First-principles data

DFT-LDA gives NaCa2SbO (space group P4/mmm) a lowest zone-center optical phonon frequency (negative if imaginary) of 127.8 cm⁻¹.

AM05 predicts that ZrRu6P4 (space group P-6m2) has a ΔEf of -0.8 eV atom⁻¹.

HSE predicts that Sb₂Ta (space group No. 129) has a theoretical E_gap of 0.0 eV. In experiments on Sb2Ta (C2/m), the band gap is 0 eV (a metal, no gap).

TPSS gives Cu₂Ge₄HfTi (space group No. 99) a mean density of states in a window of roughly ±0.2 eV centred on EF of 0.442 states/eV per atom.

HSE gives PbTe (space group No. 194) (ε_biax = +2.4% in the (112̄0) plane, all other strains zero) a theoretical smallest valence-to-conduction band gap at the same k-point of 0.672 eV. Measurements on unstrained PbTe (rocksalt, Fm-3m) find a smallest direct gap of 0.32 eV (300 K).

r2SCAN+rVV10 gives Al₃CoRh₂ (space group No. 123) a magnetization M of 0.1 Bohr magnetons per atom.

CAM-B3LYP predicts that Sr2CaIn2As4 (space group C2/m) has a cell volume per atom of 30 A^3/atom.

GGA-PBEsol predicts that K2SrSnS4 (space group I-42m) (-3% biaxial strain in the (001) plane) has a lowest zone-center optical phonon frequency (negative if imaginary) of 74.24 cm⁻¹, an ε∞ (isotropic average) of 5.029, a direction-averaged n(0) of 2.243 and a double refraction (ne − no) of 0.076.

r²SCAN gives L10 VIr (space group P4/mmm) (+1% biaxial strain in the (100) plane, other dimensions held) a mean density of states in a window of roughly ±0.2 eV centred on EF of 1.062 states/eV per atom, an average Fermi velocity of 4.496 10⁵ m/s, a total energy per atom referenced to zero strain of 5.990 meV/atom and a half-trace of the in-plane stress tensor (compression negative) of 6.719 GPa.

MACE-MPA-0 (machine-learned potential) predicts that La₃Se₆Y (space group No. 156) has a ΔEf of -1.9 eV atom⁻¹.

GGA-PBEsol gives Cd₂O₄Ti (space group No. 12) a bulk modulus K of 126 GPa.

HSE gives H₆IrK₂Na (space group No. 225) a theoretical E_gap of 3.9 eV.

r2SCAN+SOC gives Cu₃Se₃TaTe (space group No. 160) (remark: doubtful: it includes the strain energy of another functional's geometry) a ΔEf of -0.5 eV atom⁻¹.

HSE gives Hg₄MgSTe₄ (space group No. 119) (at a pressure of 6 GPa) a theoretical smallest valence-to-conduction band gap at the same k-point of 0.787 eV.

rVV10 gives Br₅ClIn₂ (space group No. 1) a ΔEf of -1.1 eV atom⁻¹.

TPSS predicts that AlB2-type B₂Hf (space group No. 191) (ε_[112̄0] = +3%, uniaxial) has a mean density of states in a window of roughly ±0.2 eV centred on EF of 0.099 states/eV per atom, a total energy per atom referenced to zero strain of 15.01 meV/atom and an axial stress under uniaxial loading (tensile positive) of 16.05 GPa.

HSE gives InSn₂Y (space group No. 123) a mean density of states in a window of roughly ±0.2 eV centred on EF of 0.463 states/eV per atom, a G_VRH of 22.84 GPa, a Hill Young's modulus EH of 60.95 GPa, a second-order elastic constant C11 of 83.51 GPa, a second-order elastic constant C12 of 45.68 GPa and a second-order elastic constant C13 of 51.90 GPa.

HSE gives Br₂O₂Sr₂Zn (space group No. 12) a theoretical smallest valence-to-conduction band gap at the same k-point of 5.094 eV.

r2SCAN+SOC predicts that SiSn₂Ti₃Zr₃ (space group No. 189) has a mean density of states in a window of roughly ±0.2 eV centred on EF of 0.516 states/eV per atom.

PET-OMat-S (machine-learned potential) gives GeSiSn₂ (space group No. 156) a second-order elastic constant C44 of 21.87 GPa, an isotropic Poisson ratio (VRH) of 0.268, a hardness (Vickers, empirical estimate) of 3.914 GPa, a polycrystalline longitudinal elastic wave velocity vl of 4.110 km s⁻¹, a vt (polycrystal) of 2.312 km s⁻¹ and a Debye characteristic temperature from elastic data of 249.4 K.

DFT-LDA gives AlGePd₅ (space group No. 123) (fixed Pd₅SnGe cell) a mean density of states in a window of roughly ±0.2 eV centred on EF of 0.372 states/eV per atom.

GGA-PBEsol predicts that BiScO3 (space group R3c) (on the lattice of BiGaO3) has a theoretical E_gap of 3.0 eV.

r²SCAN gives AlCo₂Cr (space group No. 225) ((001) biaxial strain, ε = -1%) (remark: without LO-TO splitting) a highest phonon wavenumber at q = 0 (without LO–TO splitting) of 370 cm⁻¹.

r²SCAN gives SeTi (space group No. 194) (remark: without LO-TO splitting) a highest phonon wavenumber at q = 0 (without LO–TO splitting) of 263 cm⁻¹.